Formula & Symmetry & System & Theory & Remark & Result & experimental value \\
\hline
O$_9$Sr$_3$Ta$_2$Zr & #164 & - & hybrid DFT (HSE06) & - & bulk modulus B 189 GPa & - \\
Mg$_3$S$_3$Sn$_2$Te$_2$ & #160 & - & PET-OMAD-S (machine-learned potential) & - & bulk modulus B 54 GPa & - \\
SSeV & #6 & spins alternating (001) planes & rev-vdW-DF2 & - & density of states within about 0.4 eV of the Fermi energy 0.617 states/eV per atom; spin polarisation in the vicinity of the Fermi level -8.47 %; max. atomic spin moment m$_s$ 0.631 μ_B; ΔE with respect to the FM-initialized state 0.01 meV per V atom & - \\
B$_4$CoMnNi$_2$ & #6 & - & PET-OMat-S (machine-learned potential) & - & Hill-averaged shear modulus G$_H$ 125.9 GPa; polycrystalline Young's modulus (Hill) 325.2 GPa; Poisson's ratio (Hill) 0.291; speed of sound (longitudinal, polycrystalline) 7.742 km/s; polycrystalline transverse sound velocity 4.201 km/s; Debye temperature Θ$_D$ from the average sound velocity 698.2 K & - \\
ordered In$_{0.5}$Al$_{0.5}$Te & #166 & - & DFT (r2SCAN) & - & density of states within about 0.2 eV of the Fermi energy 0.164 states/eV per atom; mean Fermi velocity ⟨v$_F$⟩ 7.171 10⁵ m/s; ΔE relative to I4/mcm 116.4 meV atom⁻¹ & - \\
Ba2Pb2As2O & I4/mmm & - & MACE-MPA-0 (machine-learned potential) & - & Hill-averaged shear modulus G$_H$ 20.87 GPa; polycrystalline Young's modulus (Hill) 53.23 GPa; elastic stiffness c11 75.72 GPa; elastic stiffness c12 28.44 GPa; elastic stiffness c13 20.45 GPa; elastic stiffness c33 67.08 GPa & - \\
CuNCO & P21/m & - & rev-vdW-DF2 & - & mean atomic volume 13.7 Å³ per atom & - \\
C$_3$Se$_8$ & #2 & - & rVV10 & - & bulk modulus B 18 GPa & - \\
CTiZr & #160 & - & SevenNet-l3i5 (machine-learned potential) & - & mean atomic volume 15.9 Å³ per atom & - \\
Cd$_5$Cu & #123 & - & WC & doubtful: it includes the strain energy of another functional's geometry & formation energy per atom 0.05 eV/atom & - \\
orthorhombic copper germanate & - & +3% shear strain between [001] and [100] & r²SCAN+D3(BJ) & - & calculated electronic band gap 0.94 eV & unstrained CuGeO3 (orthorhombic chain germanate, Pmma): band gap = 3.5 eV (optical absorption) \\
BiLuO$_4$ & #141 & - & DFT (PBEsol) & doubtful: two programs disagree under PBEsol & calculated E$_g$ (direct) 0.545 eV & - \\
C26H16O2 & P21/c & +1% biaxial strain in the (010) plane & r²SCAN+D3(BJ) & - & longest C–neighbour distance in the first coordination sphere 1.446 angstrom & - \\
Pb2CdS3 & I4/mmm & +1% biaxial strain in the (110) plane & hybrid DFT (HSE06) & - & length of lattice vector a 4.184 angstrom; cell parameter along the c axis 17.45 angstrom; volumetric mass density 6.774 g/cm³; mean NN distance 2.667 angstrom; minimum distance from S to its nearest neighbors 2.586 angstrom; longest S–neighbour distance in the first coordination sphere 3.392 angstrom & - \\
Fe$_2$OY & #74 & -1.5% uniaxial strain along [010] & mBEEF & doubtful: the cells may be in different spin or electronic states, so their differences needn't come from the stated change & magnetic moment 0.04 Bohr magnetons per atom & - \\
CrFeO$_6$Sr$_4$ & #12 & -1.6% uniaxial strain along [001] & DFT (PBEsol) & - & max. atomic spin moment m$_s$ 2.318 μ_B & - \\
Hf4GaSe8 & F-43m & - & SevenNet-0 (machine-learned potential) & - & bulk modulus B 35 GPa & - \\
CsO$_2$Tm & #166 & - & DFT (PBEsol) & - & elastic stiffness c12 62.76 GPa; elastic stiffness c13 36.01 GPa; elastic stiffness c33 161.9 GPa; elastic stiffness c44 25.99 GPa; max. atomic spin moment m$_s$ 1.795 μ_B; Poisson's ratio (Hill) 0.290 & - \\
BiO$_6$Pb$_2$Ta & #123 & at 6 GPa & MS2 & - & density of states within about 0.2 eV of the Fermi energy 0.206 states/eV per atom & - \\
Ge$_2$Te$_3$ & #62 & - & r²SCAN+rVV10 & - & mean atomic volume 30.7 Å³ per atom & - \\
Au$_2$Ba$_3$OSr & #12 & - & DFT (PBEsol) & doubtful: it relaxed to a cell whose proportions differ from the given one's by over 8% & density of states within about 0.2 eV of the Fermi energy 0.745 states/eV per atom & - \\
Cu$_2$In$_2$SSe$_2$Te & #1 & - & MGGAC & - & effective mass of electrons 0.11 m_0 & - \\
Co$_3$Zn$_2$ & #123 & - & MACE-MPA-0 (machine-learned potential) & - & lowest zone-centre optic mode frequency (negative when imaginary) 61.82 cm⁻¹ & - \\
Ag$_2$I$_6$Te & #148 & - & PET-MAD-S 1.6+D3(BJ) (machine-learned potential) & - & bulk modulus B 18 GPa & - \\
BaO6 & C2/c & - & vdW-DF2 & - & density of states within about 0.4 eV of the Fermi energy 0.695 states/eV per atom & - \\
CdCl$_{12}$Cs$_4$Sc$_2$ & #166 & +2.25% shear strain between [11-20] and [1-100] & DFT (PBEsol) & doubtful & effective mass of electrons 1.86 m_0 & - \\
C25H23NO & C2 & - & rVV10 & doubtful & effective mass of electrons 1.91 m_0 & - \\
Ru3Ni3Ge2Si2 & Cm & - & DFT (r2SCAN) & - & volumetric mass density 8.236 g/cm³; mean NN distance 2.357 angstrom; length of lattice vector a 12.40 angstrom; unit-cell parameter b 3.838 angstrom; cell parameter along the c axis 6.922 angstrom; β (conventional cell) 123.5 degrees & - \\
CdMg$_2$S$_4$Zn & #156 & +1.2% biaxial strain in the (0001) plane & hybrid DFT (HSE06) & - & calculated electronic band gap 3.05 eV & - \\
B$_2$CoIrSc & #119 & - & RPA@r²SCAN & - & formation energy per atom -0.61 eV/atom & - \\
MoNbS$_6$Ti & #156 & +2% biaxial strain in the (0001) plane & rVV10 & - & mean atomic volume 19.8 Å³ per atom & - \\
CrMnO$_6$Ti & #149 & +3.6% shear strain between [0001] and [1-100] & DFT (r2SCAN) & not the ground state & magnetic moment 0.56 Bohr magnetons per atom & - \\